## SrLaZrTaO4N2 in P21
HSE06 results
calculated band gap Eg: 3.05 eV

## Sn3As4 in I-42m
r2SCAN+rVV10 results
magnetic moment per atom: 0.00 μB/atom

## CuAu2O4 in I41/a, #88
r2SCAN+U results
magnetic moment per atom: 0.14 μB/atom

## double perovskite K2LiAlH6
r2SCAN+rVV10 results
ρ: 1.70 g/cm³
decomposition energy (negative if stable): -23 meV per atom
atomization energy per atom: 2.50 eV/atom
measured: K2LiAlH6 (R-3m): density 1.571 g/cm³

## Cs4Cu2Cd5S8 in C2, #5
r²SCAN results
modulus of rigidity: 10 GPa
Young's modulus of elasticity: 27 GPa

## Fr2CsH3 in P-3m1, #164
r2SCAN, harmonic results
highest lattice vibrational frequency from the r2SCAN meta-GGA: 693 cm^-1
min. cell-doubling phonon freq. (r2SCAN, imaginary as negative): 17 cm^-1
band-edge frequency ratio f_upper/f_lower of the first phononic bandgap calculated with r2SCAN (1 if no gap exists): 6.56
r2SCAN rms vibrational amplitude of H per Cartesian direction at 0 K: 0.1868 Å
hydrogen phonon band centre ωav from r2SCAN: 501 cm^-1
⟨F⟩_H (r²SCAN): 15 N/m

## Ca2OCl2 in C2/c
r²SCAN results
volume per atom: 21.8 A^3/atom

## KScO2 in R-3m, #166, temperature: 300
Boltzmann equation in PET-MAD, on a structure that the potential relaxed and DFT didn't results
isotropic average of the lattice thermal conductivity κl at room temperature from MLP-based BTE calculations: 9.29 W m⁻¹ K⁻¹
maximum directional lattice thermal conductivity κ_lat at room temperature (BTE with MLIP force constants): 10.34 W m⁻¹ K⁻¹
LTC in the most thermally resistive direction at room temperature from the phonon Boltzmann equation with MLIP force constants: 7.19 W m⁻¹ K⁻¹
ratio of largest to smallest principal lattice thermal conductivity at room temperature from the phonon Boltzmann equation with a machine-learnt potential: 1.44
average lattice thermal conductivity without isotope scattering at room temperature from the Boltzmann transport equation with a machine-learned interatomic potential: 9.34 W m⁻¹ K⁻¹
average phonon broadening relative to mode frequency at room temperature from the BTE with a machine-learning force field: 2.25 %

## Pt3AuInBi2Te in P3m1, #156
GGA-PBEsol results
enthalpy of formation: -0.26 eV/atom

## CuAu-I Ga0.5Al0.5As
r2SCAN+rVV10 results
maximum M2 (longitudinal acoustic mode): 29.40 10⁻¹⁵ s³/kg
highest value of the Brillouin figure n⁷p²/(ρv): 466.2 10⁻⁹ m² s/kg
orientation-averaged dn/dp: -15.88 10⁻³ per GPa
maximum stress-optic constant C: 17.44 per TPa

## NaBeP in P4/nmm, #129
r2SCAN+rVV10 results
magnetic moment per atom: 0.00 μB/atom

## CuTa3O8 in P21/c, #14
r²SCAN results
magnetic moment per atom: 0.00 μB/atom

## Cr4Ti5GeO18 in P-1
r2SCAN+U results
maximum on-site magnetic moment: 2.40 μB
saturation magnetisation μ_0M_s: 0.00 T
energy of the lowest non-ferromagnetic order relative to the ferromagnetic state: -10 meV per magnetic atom

## PtPS in Pbcn, (100) surface
r²SCAN results
ionization potential: 6.06 eV

## CaBeSi in P63/mmc, #194
r2SCAN+rVV10 results
bulk elastic modulus: 67 GPa

## WReB4 in P-6m2, #187
r2SCAN, with independent particles results
193 nm k value of the film: 2.29
real part of the film's complex refractive index at 193 nm: 2.24
thickness for OD 3 at 193 nm: 45 nm

## Li4ZnGa2 in Cmcm, #63
r²SCAN results
magnetic moment per atom: 0.00 μB/atom

## Y3Ga3Cr2O12 in Ia-3d, #230, temperature: 600
Boltzmann equation in r2SCAN+U results
mean fractional linewidth ⟨Γ/ω⟩ at T = 600 K from the r2SCAN+U phonon Boltzmann equation: 2.83 %

## MgNiP2O7 in P1
r2SCAN+U results
bulk elastic modulus: 118 GPa

## Na2LiTaNb2O6 in P3m1, #156, (10-11) face
r²SCAN results
remark: may be polar
surface energy per unit area: 1.81 J/m2

## InAlO3 in P63/mmc, #194
G0W0 with the Bethe-Salpeter equation (from r2SCAN) results
remark: estimated for the indirect exciton, with the direct one at 4.89 eV
calculated optical band gap (G0W0-BSE): 4.46 eV

## Ti5O9 in P-1, #2
r2SCAN+U, with HSE06's ε∞ results
total (electronic + ionic) dielectric constant: 31.4

## ZnGa2GeN4 in I-42m, #121, temperature: 300, mass of: N, mass: 10.0
Boltzmann equation in the hybrid HSE06, with N's mass set to 10 results
direction-averaged lattice thermal conductivity κ_lat at room temperature from the HSE06 phonon BTE with one element's atomic mass altered: 103.06 W m⁻¹ K⁻¹
phonon thermal conductivity κph in the best heat-conducting direction at room temperature from HSE06 Boltzmann transport, with the mass of one atomic species altered: 106.74 W m⁻¹ K⁻¹
HSE06 Boltzmann-transport lattice thermal conductivity κl along the poorest-conducting direction at room temperature after mass substitution on one element: 101.22 W m⁻¹ K⁻¹
phonon thermal conductivity anisotropy (highest/lowest direction) at room temperature from the Boltzmann equation in HSE06, with mass substitution on one element: 1.05
isotopically pure κ_lat at room temperature (orientational average, phonon BTE, HSE06, mass substitution on one element): 124.11 W m⁻¹ K⁻¹
mean relative phonon linewidth at room temperature (BTE, HSE06, one element's mass changed): 0.26 %

## Cd2InPS2 in Cmc21, #36, temperature: 300
Boltzmann equation in PET-MAD, on a structure that the potential relaxed and DFT didn't results
isotropic average of the lattice thermal conductivity κl at room temperature from MLP-based BTE calculations: 10.68 W m⁻¹ K⁻¹
maximum directional lattice thermal conductivity κ_lat at room temperature (BTE with MLIP force constants): 12.45 W m⁻¹ K⁻¹
LTC in the most thermally resistive direction at room temperature from the phonon Boltzmann equation with MLIP force constants: 8.69 W m⁻¹ K⁻¹
ratio of largest to smallest principal lattice thermal conductivity at room temperature from the phonon Boltzmann equation with a machine-learnt potential: 1.43
average lattice thermal conductivity without isotope scattering at room temperature from the Boltzmann transport equation with a machine-learned interatomic potential: 10.96 W m⁻¹ K⁻¹
average phonon broadening relative to mode frequency at room temperature from the BTE with a machine-learning force field: 0.80 %

## LiBaN in Pca21
r2SCAN+rVV10 results
volume per atom: 18.2 A^3/atom

## KB5C in P4mm, #99, temperature: 300
Boltzmann equation in PET-MAD, on a structure that the potential relaxed and DFT didn't results
isotropic average of the lattice thermal conductivity κl at room temperature from MLP-based BTE calculations: 40.49 W m⁻¹ K⁻¹
maximum directional lattice thermal conductivity κ_lat at room temperature (BTE with MLIP force constants): 43.61 W m⁻¹ K⁻¹
LTC in the most thermally resistive direction at room temperature from the phonon Boltzmann equation with MLIP force constants: 38.92 W m⁻¹ K⁻¹
ratio of largest to smallest principal lattice thermal conductivity at room temperature from the phonon Boltzmann equation with a machine-learnt potential: 1.12
average lattice thermal conductivity without isotope scattering at room temperature from the Boltzmann transport equation with a machine-learned interatomic potential: 45.20 W m⁻¹ K⁻¹
average phonon broadening relative to mode frequency at room temperature from the BTE with a machine-learning force field: 0.60 %

## Cs2Te2S in Pnma, #62
HSEsol results
volume per atom: 38.8 A^3/atom

## Hf4TiAl3C7 in P3m1, #156
r²SCAN results
lowest intraband plasma frequency over all polarization directions: 0.60 eV
highest Drude plasma frequency along any direction: 3.52 eV
plasma frequency along the a axis: 3.52 eV
unscreened plasma frequency along b: 3.52 eV
plasma frequency ωp along c: 0.60 eV
root-mean-square band velocity at EF: 7.52 10⁵ m/s

## Ta4CoSi in P4/mcc
r²SCAN results
magnetic moment per atom: 0.00 μB/atom

## cobalt sulfarsenide in Pbca, #61, (001) face, non-spin-polarized
r²SCAN results
ionization potential: 5.46 eV

## BePt4S5 in I-4m2, #119
r²SCAN results
enthalpy of formation: -0.67 eV/atom

## bismuth scandate in Pna21, #33
r²SCAN results
volume per atom: 13.5 A^3/atom
measured: BiScO3 (C2): volume 13.73 Å³/atom (diffraction)